Calculated properties

crystal & space group & theory & result & observed \\
\hline
ordered Ga0.25Al0.75As & P-43m & r²SCAN & bandgap pressure coefficient αP 45.5 meV/GPa; computed V(dE_g/dV) -3.41 eV; bulk modulus under hydrostatic loading 75.0 GPa & - \\
calcium carbide-III & - & r²SCAN & bandgap pressure coefficient αP -48.8 meV/GPa; computed V(dE_g/dV) 2.88 eV; computed change in the smallest direct energy gap per unit volumetric strain 2.09 eV; bulk modulus under hydrostatic loading 59.0 GPa & CaC2 (CaC2-I, tetragonal, I4/mmm): bulk modulus 62 GPa (powder, in situ high-pressure XRD) \\
CaRu2O6 & Pnma & r²SCAN & bandgap pressure coefficient αP -2.1 meV/GPa; computed V(dE_g/dV) 0.31 eV; computed change in the smallest direct energy gap per unit volumetric strain 0.31 eV; fractional change in magnetic moment per fractional change in volume 0.29; bulk modulus under hydrostatic loading 151 GPa & - \\
BaSrMnSe3 & Pnma & r2SCAN+rVV10 & bandgap pressure coefficient αP -55.5 meV/GPa; computed V(dE_g/dV) 2.46 eV; computed change in the smallest direct energy gap per unit volumetric strain 2.46 eV; fractional change in magnetic moment per fractional change in volume 0.11; bulk modulus under hydrostatic loading 44.3 GPa & - \\
nickel manganite & Imma & r2SCAN+U & bandgap pressure coefficient αP 0.3 meV/GPa; computed V(dE_g/dV) -0.06 eV; computed change in the smallest direct energy gap per unit volumetric strain -0.33 eV; fractional change in magnetic moment per fractional change in volume 0.28; bulk modulus under hydrostatic loading 175 GPa & NiMn2O4 (Fd-3m): bulk modulus 206 GPa \\
C10H4O2S2 & P2_1/c & r2SCAN+rVV10 & bandgap pressure coefficient αP -196 meV/GPa; computed V(dE_g/dV) 2.97 eV; computed change in the smallest direct energy gap per unit volumetric strain 1.80 eV; bulk modulus under hydrostatic loading 15.2 GPa & - \\
Ba3Ga2TiO8 & P-3m1 & r²SCAN & bandgap pressure coefficient αP 32.0 meV/GPa; computed V(dE_g/dV) -3.63 eV; bulk modulus under hydrostatic loading 113 GPa & - \\
Ba2CrO5 & C2/m & r²SCAN & bandgap pressure coefficient αP -88.3 meV/GPa; computed V(dE_g/dV) 2.62 eV; computed change in the smallest direct energy gap per unit volumetric strain 1.85 eV; bulk modulus under hydrostatic loading 29.7 GPa & - \\
Rb2PtTe2 & Immm & r2SCAN+rVV10 & bandgap pressure coefficient αP 24.1 meV/GPa; computed V(dE_g/dV) -0.62 eV; computed change in the smallest direct energy gap per unit volumetric strain -1.05 eV; bulk modulus under hydrostatic loading 25.9 GPa & - \\
CaIn2HfO6 & R3 & r²SCAN & bandgap pressure coefficient αP 41.8 meV/GPa; computed V(dE_g/dV) -6.54 eV; computed change in the smallest direct energy gap per unit volumetric strain -6.38 eV; bulk modulus under hydrostatic loading 157 GPa & - \\
Na6SrI8 & Fm-3m & r2SCAN+rVV10 & bandgap pressure coefficient αP 161 meV/GPa; computed V(dE_g/dV) -2.62 eV; computed change in the smallest direct energy gap per unit volumetric strain -2.62 eV; bulk modulus under hydrostatic loading 16.2 GPa & - \\
ZnInAlTe4 & I-4 & r2SCAN+rVV10 & bandgap pressure coefficient αP -67.1 meV/GPa; computed V(dE_g/dV) 2.33 eV; bulk modulus under hydrostatic loading 34.8 GPa & - \\
zinc ultraphosphate & P-1 & r²SCAN & bandgap pressure coefficient αP 10.5 meV/GPa; computed V(dE_g/dV) -0.37 eV; computed change in the smallest direct energy gap per unit volumetric strain -0.15 eV; bulk modulus under hydrostatic loading 35.6 GPa & - \\
Ba4CoTa10O30 & Imm2 & r2SCAN+U & bandgap pressure coefficient αP 12.1 meV/GPa; computed V(dE_g/dV) -2.05 eV; fractional change in magnetic moment per fractional change in volume -0.02; bulk modulus under hydrostatic loading 169 GPa & - \\
Ba3Sc4O9 & R-3m & r²SCAN & bandgap pressure coefficient αP 23.8 meV/GPa; computed V(dE_g/dV) -3.12 eV; bulk modulus under hydrostatic loading 131 GPa & - \\
bismuth tungstate & Cmc2_1 & r²SCAN & bandgap pressure coefficient αP -74.3 meV/GPa; computed V(dE_g/dV) 4.08 eV; computed change in the smallest direct energy gap per unit volumetric strain 3.82 eV; bulk modulus under hydrostatic loading 54.8 GPa & - \\